Computed values

At the GGA-PBEsol level, a neutral yttrium monovacancy (VY) in Y2Pt2Bi (No. 127) (30-atom cell) shows a density of states within about 0.4 eV of the Fermi level of 0.450 states/eV per atom.
At the HSE level, the ScZrIn(10-10) surface (No. 194) (4.3 Å film) shows a computed band gap of 0.0 eV.
According to HSE12s, a neutral nitrogen monovacancy (VN) (next to 2 Hf and 4 Ti) in Hf3TiN4 (No. 123) (32-atom cell) has a density of states within about 0.4 eV of the Fermi level of 0.286 states/eV per atom.
At the r²SCAN level, MgCu2SiS4 (No. 31) shows a computed band gap of 2.3 eV. In the lab, it shows a band gap of 3.2 eV (powder, UV/Vis/NIR diffuse reflectance).
According to GGA-PBEsol, neutral interstitial fluorine (F(i)) in Sc4C2F (No. 166) (28-atom cell, from the pure elements) (remark: doubtful: the cells may differ in a second way, such as a distortion that only some of them made, so their differences needn't come from the stated change) has a formation energy of -5.9 eV.
At the HSEsol level, Pt8Pd (No. 139) shows a density of states within about 0.2 eV of the Fermi level of 1.378 states/eV per atom.
At the LDA level, Ge substituting for Al in Co2FeAl (Fm-3m) (1 in 8) shows a net spin moment of the cell of 39.48 μB and a largest spin moment on one atom of 2.639 μB.
According to LDA, Fe3GaSi2 (No. 191) (remark: doubtful: it includes the strain energy of another functional's geometry) has a formation energy of -0.4 eV per atom.
According to r²SCAN, the Cu3Ge(311) surface (No. 221) (4.4 Å film) has a mean distance to the nearest neighbour of 2.433 Å, a distance between the film's outermost nuclei of 3.225 Å and a shortest distance between two atoms of 2.410 Å.
At the LDA level, the Sc2In3N5(11-20) surface (No. 160) (3.5 Å film) (remark: doubtful: it includes the strain energy of another functional's geometry) shows a surface energy of 1.5 J/m².
According to r²SCAN, the GaGe2Bi(110) surface (No. 122) (10.6 Å film) has a work function of 4.3 eV.
According to r²SCAN, the (10-10) face of calcium-intercalated graphite (CaC6) (5.0 Å film) (remark: doubtful) has a density of states within about 0.2 eV of the Fermi level of 0.263 states/eV per atom.
According to HSE, the fcc Ir(311) surface (No. 225) (10.4 Å film) has a density of states within about 0.2 eV of the Fermi level of 0.806 states/eV per atom.
At the HSE12 level, KAcSeTe (R3m) shows a computed band gap of 3.0 eV.
At the r²SCAN level, a neutral H interstitial in La2Rh3Al (R-3m) (24-atom cell, from the pure elements) shows a formation energy of -0.1 eV.
At the r²SCAN level, LaNiGa (No. 194) shows a density of states within about 0.4 eV of the Fermi level of 0.902 states/eV per atom.